Simulation summary

In the lab, CaSiN2 (Pbca) shows an optical gap of 4.5 eV (at an unstated temperature, by diffuse reflectance). Calculations on calcium silicon nitride (I-42d) with r²SCANh yield a calculated energy band gap of 5.3 eV.
Calculations on YMgTl (P-62m) with HSE06 hybrid DFT yield a calculated energy band gap of 0.0 eV.
In the lab, Bi2Se3 (rhombohedral, R-3m) shows a band gap of 0.3 eV (single crystal). With HSE06+D3, we obtain for bismuth(III) selenide (Pnma) a calculated energy band gap of 1.5 eV.
As measured, Cu2O(SeO3) (P213) has an optical gap of 2.5 eV (roughly, the onset of charge-transfer excitations, at 15 K, by spectroscopic ellipsometry, on a single crystal). Calculations on Cu2O(SeO3) (C2/m) with r2SCAN meta-GGA yield a calculated energy band gap of 1.0 eV.